r²SCAN predicts that cubic silver selenate in Fd$\bar{3}$m, #227 has a shear modulus of 11 GPa and a Young's modulus of 30 GPa. r²SCAN gives tetragonal MnCoIr$_{2}$ in P4/mmm, #123 a volume of 13 Å³/atom. r2SCAN+rVV10 gives orthorhombic ZrCoNi$_{2}$P in Pmmn, #59 a density of 7.64 g/cm³, an energy above competing phases of 93 meV/atom, a cohesive energy of 5.55 eV/atom and a states at Fermi level of 0.62 per eV per atom. r²SCAN predicts that orthorhombic ZrFe$_{5}$Ge in Pnma, #62 has a magnetic moment of 1.6 μB/atom. r²SCAN predicts that the (01$\bar{1}$5) facet of rhombohedral Rb$_{4}$Ba$_{6}$Ni$_{5}$Ir$_{5}$O$_{30}$ in R$\bar{3}$m, #166 has a surface energy of 0.7 J/m2. r2SCAN+rVV10 gives triclinic GeV$_{2}$S$_{7}$ in P$\bar{1}$, #2 a density of 3.56 g/cm³, an energy above competing phases of 36 meV/atom, a cohesive energy of 4.27 eV/atom and a states at Fermi level of 0.26 per eV per atom. r²SCAN predicts that rhombohedral Ca$_{4}$RuO$_{6}$ in R$\bar{3}$c, #167 has a magnetic moment of 0.0 μB/atom. r²SCAN gives CoZnB in P21/m a magnetic moment of 0.0 μB/atom. r2SCAN+rVV10 gives tetragonal ScNbOSe$_{3}$ in P4$_{2}$/mmc, #131 a magnetic moment of 0.0 μB/atom. derived from r2SCAN and from the RPA on formation and cohesion (on r2SCAN's orbitals) gives orthorhombic iron ditelluride an excess of the RPA's formation energy over the functional's of -0.17 eV per atom. r2SCAN+U predicts that MnPoO3 in Ibca has a density of 7.31 g/cm³ and an energy above competing phases of 102 meV/atom. r²SCAN gives the (211) facet of tetragonal MoFe$_{2}$Ga$_{4}$ in I4/mmm, #139 a surface energy of 1.6 J/m2. r2SCAN+rVV10 gives InAlNbSe5 in P-1 a formation energy of -0.8 eV/atom. r2SCAN+U gives tetragonal CoRh$_{3}$O$_{6}$ in I4$_{1}$/amd, #141 (remark: the magnetic order is undecided) a largest atomic moment of 2.48 μB, a magnetisation of 0.00 T, a size of the spin polarisation at Fermi level of 0.00 % and a lead of parallel spins over the best other order of -3 meV per magnetic atom. r2SCAN+U gives hexagonal Cu$_{3}$MnRh$_{4}$O$_{9}$ in P$\bar{6}$m2, #187 a density of 6.79 g/cm³ and an energy above competing phases of 35 meV/atom. r²SCAN gives Ba2ScCrN4 in P-1 a density of 5.30 g/cm³, an energy above competing phases of 78 meV/atom, a cohesive energy of 5.09 eV/atom and a states at Fermi level of 0.13 per eV per atom. r²SCAN predicts that cubic CaZn$_{11}$ in Pm$\bar{3}$m, #221 has a density of 6.64 g/cm³, an energy above competing phases of 39 meV/atom, a cohesive energy of 1.68 eV/atom and a states at Fermi level of 0.29 per eV per atom. r²SCAN predicts that the (10-12) surface of Ti3C in P63/mmc has a surface energy of 2.1 J/m2. r2SCAN+U predicts that orthorhombic Fe$_{2}$MoO$_{6}$ in Pbcn, #60 has a gain of a spin spiral over the lowest collinear order of 0.0 meV per magnetic atom, a twist of the spin spiral of 0 ° per nm and an angle from collinear of the spiral's nearest spins that turn of 0.00 °. r2SCAN+D4 predicts that the (001) facet of triclinic ordered W$_{0.5}$Mo$_{0.5}$S$_{4}$ in P$\bar{1}$, #2 has an ionization potential of 5.5 eV. G0W0 from HSE06 gives monoclinic In$_{3}$As$_{5}$F$_{12}$ in Cc, #9 (start: HSE06) a least direct gap by G0W0 from HSE06 of 4.24 eV and an excess of the least direct gap over the band gap by G0W0 from HSE06 of 0.03 eV. r²SCAN gives cubic ordered W$_{0.875}$Mo$_{0.125}$ in Im$\bar{3}$m, #229 a bulk modulus of 313 GPa. r²SCAN predicts that triclinic TiMo$_{4}$Re$_{2}$Se$_{8}$ in P$\bar{1}$, #2 has a magnetic moment of 0.0 μB/atom. r²SCAN gives HfTiN in Cmmm a magnetic moment of 0.0 μB/atom. r²SCAN predicts that Ti4Cu8Al3Sb in Pm-3m has a shear modulus of 52 GPa and a Young's modulus of 139 GPa. r²SCAN predicts that tetragonal La$_{2}$Mn$_{3}$ZnGe$_{4}$ in P$\bar{4}$m2, #115 has a largest atomic moment of 3.72 μB, a magnetisation of 0.00 T, a size of the spin polarisation at Fermi level of 0.00 % and a lead of parallel spins over the best other order of -71 meV per magnetic atom. r²SCAN predicts that Ta7B2 in Cmmm has a calculated band gap of 0.0 eV. r²SCAN gives the (311) facet of cesium silver antimony chloride double perovskite in Fm$\bar{3}$m, #225 (remark: perhaps lowered by a distortion) a surface energy of 0.2 J/m2. r²SCAN gives monoclinic SrTiNb$_{2}$N$_{5}$ in C2/m, #12 a volume of 13 Å³/atom. r²SCAN predicts that triclinic zinc pyrovanadate in P$\bar{1}$, #2 has a shear modulus of 28 GPa and a Young's modulus of 74 GPa. r2SCAN+rVV10 predicts that the (011) facet of monoclinic lithium tetrabromogallate in P2$_{1}$/c, #14 has a surface energy of 0.1 J/m2. r²SCAN predicts that monoclinic iron monoaluminide in P2$_{1}$/m, #11 has a largest atomic moment of 2.53 μB, a magnetisation of 0.00 T, a size of the spin polarisation at Fermi level of 0.00 % and a lead of parallel spins over the best other order of -19 meV per magnetic atom. Experimentally, FeAl (Pm-3m) has an ordered moment of 0 μB (for Fe).